Relaxed structures from a DFT study of Ir on Li's site in LiNbO3 (R3c)

They can include metastable forms and reference structures, such as a clean host or a free molecule. Learned potentials proposed many of the starting structures, and made any amorphous part.

A periodic cell (IrLi15Nb16O48, charge -2), relaxed in r2SCAN with forces of up to 0.15 eV/Å left:
80
Lattice="-5.1376 -8.8986 0 -10.2753 0 0 -5.1376 -2.9662 -9.2559" pbc="T T T"
Li -12.786 -7.49 -9.201
Li -17.887 -7.353 -9.204
Li -10.394 -2.941 -9.163
Nb -18.211 -10.381 -8.724
Nb -12.855 -10.43 -8.496
Nb -10.27 -5.985 -8.536
Nb -15.39 -5.878 -8.53
O -14.575 -10.527 -7.659
O -17.329 -8.823 -7.655
O -11.966 -6.14 -7.69
O -6.786 -6.089 -7.652
O -9.653 -4.401 -7.683
O -11.9 -2.745 -7.668
O -12.178 -8.872 -7.628
O -14.443 -7.275 -7.635
O -9.298 -7.293 -7.593
O -14.687 -4.375 -7.629
O -9.386 -10.444 -7.475
O -6.804 -2.861 -7.515
Li -15.429 -8.903 -6.874
Li -7.8 -4.475 -6.894
Li -12.8 -4.41 -6.943
Li -10.311 -8.852 -6.828
Nb -7.623 -7.543 -6.276
Nb -10.358 -2.884 -6.259
Nb -12.874 -7.413 -6.215
Nb -5.142 -2.943 -6.221
O -8.366 -5.897 -5.374
O -13.504 -5.833 -5.399
O -11.296 -4.312 -5.39
O -6.095 -4.346 -5.35
O -8.649 -3.182 -5.378
O -16.063 -10.3 -5.252
O -10.978 -10.325 -5.298
O -13.835 -8.76 -5.306
O -8.695 -8.775 -5.304
O -16.302 -7.624 -5.278
O -11.177 -7.599 -5.33
O -13.745 -3.119 -5.307
Li -7.77 -1.534 -4.686
Li -17.937 -10.353 -4.564
Li -15.379 -5.919 -4.626
Li -10.299 -5.921 -4.632
Nb -7.739 -4.565 -4.02
Nb -10.266 -8.896 -3.899
Nb -12.824 -4.412 -3.93
Nb -15.35 -8.826 -3.687
O -14.517 -7.138 -3.295
O -11.814 -5.792 -3.098
O -6.659 -5.811 -3.081
O -6.957 -2.974 -3.103
O -9.21 -1.438 -3.091
O -11.933 -9.092 -3.029
O -6.865 -9.048 -3.028
O -9.591 -7.358 -3.011
O -9.361 -4.641 -3.032
O -4.203 -4.593 -3.023
O -12.138 -2.888 -3.03
O -4.138 -1.375 -3.009
Li -12.695 -7.398 -2.442
Li -7.746 -7.361 -2.357
Li -5.086 -3.051 -2.27
Li -10.288 -2.983 -2.28
Nb -7.599 -1.711 -1.728
Nb -5.025 -6.012 -1.646
Nb -10.314 -5.903 -1.564
Nb -2.596 -1.469 -1.581
O -6.551 -7.154 -0.857
Ir -15.227 -8.347 -0.787
O -11.303 -7.291 -0.761
O -5.975 -1.741 -0.774
O -13.337 -9.017 -0.722
O -13.544 -5.877 -0.744
O -5.75 -4.468 -0.682
O -10.972 -4.322 -0.733
O -8.686 -2.904 -0.731
O -3.514 -2.857 -0.69
O -11.143 -1.639 -0.741
O -8.462 -8.897 -0.646
O -8.729 -6.051 -0.606
